formula & space group & system & method & remark & calculated energy gap [eV] & observed \\
\hline
InCuSeS & Cc & - & PBE0-1/3 & - & 2.42 & InCuSeS (alloy, I-42d): band gap = 1.2 eV \\
FeSrO$_{2}$Cl & C2/m & (110) facet, 10.8-Å-thick slab & DFT-HSE06 & not the ground state & 2.81 & - \\
Hf6CuTe2 & - & (10-10) film, about 13 Å thick (on the ordered crystal's own axes), with Ti for the outermost Hf & DFT-PBEsol & - & 0.00 & - \\
Mo$_{3}$BaTe$_{3}$ & P6$_{3}$/m & (0001) facet, 11.4-Å-thick slab & DFT-PBEsol & - & 0.00 & - \\
InAl$_{3}$Zn$_{4}$N$_{4}$O$_{4}$ & P1 & - & DFT-HSE06 & - & 2.92 & - \\
Bi$_{2}$Se$_{2}$Te & R3m & - & r2SCAN+D3(BJ) & - & 0.63 & Bi2Se2Te (alloy, R-3m): band gap = 0.25 eV (ARPES at 10-80 K) \\
W$_{3}$Ti & Immm & - & DFT-PBEsol & - & 0.00 & - \\
OsSbTe & P2$_{1}$/c & (001) facet, 9.2-Å-thick slab & DFT-HSE06 & - & 0.00 & - \\
ZrCaO$_{3}$ & - & (010)-cut slab, with a thickness of about 10 Å, orientation given in the ordered crystal's own axes & DFT (LDA) & - & 1.95 & - \\
Bi$_{2}$SnBa$_{2}$ & P4/mbm & - & DFT-r2SCAN & - & 0.00 & - \\
perovskite ScSmO$_{3}$ & - & (100) facet, 5.7-Å-thick slab & DFT-PBEsol & - & 0.00 & ScSmO3 (Pnma): optical gap = 5.55 eV (from extrapolating the direct absorption edge, at an unstated temperature, by spectroscopic ellipsometry, on a film) \\
Bi2Sb4Se4Te5 & Cm & - & HISS & - & 0.44 & - \\
MgPbSnSe3 & P3m1 & - & GW (G0W0 from r2SCAN) & - & 0.43 & - \\
Mg$_{3}$S$_{2}$Se & Cm & - & DFT-HSE06 & - & 4.00 & - \\
ScZrRuCo & P4mm & (110) surface, 9.0 Å film & mBEEF & - & 0.00 & - \\
La2Y2Zn3Ga & R3m & - & DFT-HSE06 & - & 0.00 & - \\
CsTlCu2Cl4 & I222 & - & DFT-HSE06 & - & 4.30 & - \\
SnRhY$_{2}$ & P2$_{1}$/m & (010) facet, 5.8-Å-thick slab & optB88-vdW & - & 0.00 & - \\
WB$_{2}$ & R$\bar{3}$m & (11$\bar{2}$0) facet, 6.0-Å-thick slab & DFT-r2SCAN & - & 0.00 & bulk WB2 (P63/mmc): band gap = 0 eV (metallic, no gap) \\
AlZn$_{4}$Au$_{5}$ & P4/mmm & (110) facet, 6.7-Å-thick slab & DFT-HSE06 & - & 0.00 & - \\
Ta$_{2}$TiSe$_{4}$ & C2/m & (010) facet, 8.5-Å-thick slab & BEEF-vdW & - & 0.00 & - \\
Pt$_{2}$FeTi & I4/mmm & - & DFT-HSE06 & - & 0.00 & - \\
NbVO$_{4}$ & I4$_{1}$/a & (001) facet, 12.6-Å-thick slab & WC & - & 0.00 & - \\
NbMo2 & I4/mmm & (110) surface, 11.2 Å film & HISS & - & 0.00 & - \\
ScCoC2 & P4/nmm & (100) surface, 15.0 Å film & MS-B86bl & - & 0.00 & - \\
Co$_{3}$Fe$_{5}$V$_{8}$Ta$_{8}$ & P422 & - & TM & - & 0.00 & - \\
MnSb$_{2}$ & Pa$\bar{3}$ & (111) facet, 3.7-Å-thick slab & DFT-r2SCAN & - & 0.00 & - \\
NiIr$_{4}$Y$_{5}$ & P4/mmm & - & HISS & - & 0.00 & - \\
ZnCd$_{4}$S$_{4}$Te & C2 & - & SCAN0 & - & 2.08 & - \\
YScAs & P4/nmm & (101) surface, 3.6 Å film & DFT-PBEsol & - & 0.00 & - \\
Ti8Al & I4/mmm & (001) surface, 5.9 Å film & HSE03 & - & 0.00 & - \\
MnCoAl & P4/nmm & - & DFT-r2SCAN & - & 0.00 & - \\